We ran AM05 on Br<sub>2</sub>CsK (R-3m, No. 166) (at 3 GPa) and found that its average volume per atom is 36.4 Å^3/atom.

We ran r²SCAN on Li<sub>2</sub>O<sub>3</sub>Ti (Cmmm, No. 65) and found that its average volume per atom is 9.2 Å^3/atom. In experiments on Li2O3Ti (C2/c), the volume is 8.86 Å³/atom (diffraction).

When SiZr<sub>2</sub> (P6<sub>3</sub>/mmc, No. 194) is calculated with rSCAN (remark: doubtful: it includes the strain energy of another functional's geometry), the formation energy per atom is -0.65 eV atom⁻¹. Measurements on SiZr2 (I4/mcm) find a formation enthalpy of -210 kJ/mol (298 K).

We ran GGA-PBEsol on AlAuMoTi (Pmmm, No. 47) and found that its calculated energy gap is 0.00 eV.

We ran HSE on F<sub>6</sub>NiPt (R-3, No. 148) (-1.5% biaxial strain in the (10-10) plane) and found that its average volume per atom is 12.3 Å^3/atom. In experiments on unstrained F6NiPt (R-3), the volume is 12.00 Å³/atom (diffraction).

We ran r²SCAN on LiNbO3-type MgO<sub>3</sub>Si (at 1.5 GPa) and found that its lowest ω<sub>opt</sub>(Γ) (< 0 if imaginary) is 289.7 1/cm, its average lattice thermal conductivity at 300 K is 22.46 W/m-K, its κ<sub>ph</sub>(300 K) perpendicular to the c axis is 22.73 W/m-K, its c-axis component of the lattice thermal conductivity tensor at 300 K is 21.94 W/m-K and its κ<sub>l</sub>,avg (300 K, no isotope scattering) is 22.84 W/m-K. When MgO3Si (enstatite, Pbca) at ambient pressure is measured, the thermal conductivity is 4.5 W/(m K) (298 K, average of literature measurements, mostly 20-35 C) and the thermal conductivity is 4.34 W/(m K) (293 K).

When MnNb<sub>5</sub> (Cmmm, No. 65) is calculated with LDA, the calculated energy gap is 0.00 eV.

We ran GGA-PBEsol on Al<sub>2</sub>As<sub>5</sub>In<sub>3</sub> (Imm2, No. 44) (remark: without LO-TO splitting) and found that its highest optical phonon frequency at Γ is 342 1/cm.

When CuPtS<sub>2</sub>Sb (Cmc2<sub>1</sub>, No. 36) is calculated with r²SCAN, the density of states within about 0.2 eV of the Fermi energy is 0.135 states/eV per atom.

We ran HSE on AuPt<sub>4</sub> (R-3m, No. 166) and found that its calculated energy gap is 0.00 eV.

We ran BLYP on hcp Sc (P63/mmc) and found that its average volume per atom is 25.0 Å^3/atom. Experimentally, it has a volume of 24.97 Å³/atom (diffraction).

We ran GGA-PBEsol on Ag<sub>3</sub>Cu<sub>2</sub>NiSn<sub>2</sub> (Amm2, No. 38) and found that its elastic Debye temperature θ<sub>D</sub> is 238.2 K.

We ran PET-OMAD-S (machine-learned potential) on TaNb2B6 (R-3m) and found that its lowest ω<sub>opt</sub>(Γ) (< 0 if imaginary) is 154.7 1/cm.

When YTiIr2Al (I-4m2) is calculated with MACE-MPA-0 (machine-learned potential), the polycrystalline shear modulus in the Voigt-Reuss-Hill approximation is 33.98 GPa, the E<sub>Hill</sub> is 94.15 GPa, the elastic constant C<sub>11</sub> is 165.7 GPa, the elastic constant C<sub>12</sub> is 110.5 GPa, the elastic constant C<sub>13</sub> is 123.4 GPa and the elastic constant C<sub>33</sub> is 199.5 GPa.

When HgSSeZn (P3m1, No. 156) (+3% biaxial strain in the (0001) plane, other dimensions held) is calculated with LAK, the calculated minimum direct band gap is 0.484 eV.

We ran PET-OMAD-S (machine-learned potential) on AgCu5 (P4/mmm) and found that its formation energy per atom is 0.05 eV atom⁻¹.

When Mg2Cu (P63/mmc) (on the lattice of Mg2Pd) is calculated with HSE, the calculated energy gap is 0.00 eV. Measurements on unstrained Mg2Cu (Fddd) find a band gap of 0 eV (metallic, no gap).

We ran PET-OMat-S (machine-learned potential) on AlGa<sub>3</sub>N<sub>4</sub> (Amm2, No. 38) (+1.5% uniaxial strain along [001]) and found that its average volume per atom is 11.5 Å^3/atom.

When InLa<sub>3</sub>Mg<sub>2</sub> (P4/mmm, No. 123) is calculated with BEEF-vdW (remark: doubtful: it includes the strain energy of another functional's geometry), the formation energy per atom is -0.24 eV atom⁻¹.

We ran PET-OMAD-S+D3(BJ) (machine-learned potential) on LiNbO3-type O<sub>3</sub>SnZn and found that its average volume per atom is 11.1 Å^3/atom.

We ran GGA-PBEsol on Sc2ZrIn (P4/mmm) (-1% biaxial strain in the (001) plane) and found that its lowest ω<sub>opt</sub>(Γ) (< 0 if imaginary) is 104.8 1/cm.

We ran GGA-PBEsol on rhombohedral V2GaC (R3m, No. 160) and found that its lowest ω<sub>opt</sub>(Γ) (< 0 if imaginary) is 124.7 1/cm, its phonon-limited basal-plane resistivity at 300 K is 11.36 μΩ-cm, its c-axis electron-phonon resistivity at 300 K is 53.39 μΩ-cm, its λ<sub>e</sub>-ph is 0.224 and its electron mean free path at 300 K is 8.546 nm.

We ran GGA-PBEsol on BaCaHP (P6<sub>3</sub>mc, No. 186) and found that its static ε<sub>r</sub> is 13.2.

When C<sub>2</sub>GeSi<sub>7</sub> (R3m, No. 160) is calculated with SevenNet-0 (machine-learned potential), the average volume per atom is 15.7 Å^3/atom.

We ran HSE on RhCu2Ga (P4/mmm) (+3% uniaxial strain along [110], other dimensions held) (remark: without LO-TO splitting) and found that its highest optical phonon frequency at Γ is 224 1/cm.

When AlAuHg<sub>2</sub>S<sub>4</sub> (I-42m, No. 121) is calculated with HSE, the calculated energy gap is 0.94 eV.

When Hf2CrIn (Cmmm) is calculated with HSEsol, the average volume per atom is 18.6 Å^3/atom.

When F<sub>6</sub>GaNaSn (P312, No. 149) is calculated with mBEEF, the average volume per atom is 14.6 Å^3/atom.

We ran r²SCAN on InN<sub>3</sub>ScY (I4mm, No. 107) (-0.8% biaxial strain in the (001) plane) and found that its average volume per atom is 12.9 Å^3/atom.

When Cl<sub>6</sub>IrNaRb<sub>2</sub> (I4/m, No. 87) is calculated with HSE, the average volume per atom is 26.7 Å^3/atom.

We ran SCAN on Ge<sub>3</sub>Pb<sub>4</sub>Sn (P3m1, No. 156) and found that its average volume per atom is 33.1 Å^3/atom.

When BrCaNSr (P-3m1, No. 164) (on the lattice of SrCaNI) is calculated with r²SCAN, the static ε<sub>r</sub> is 18.4.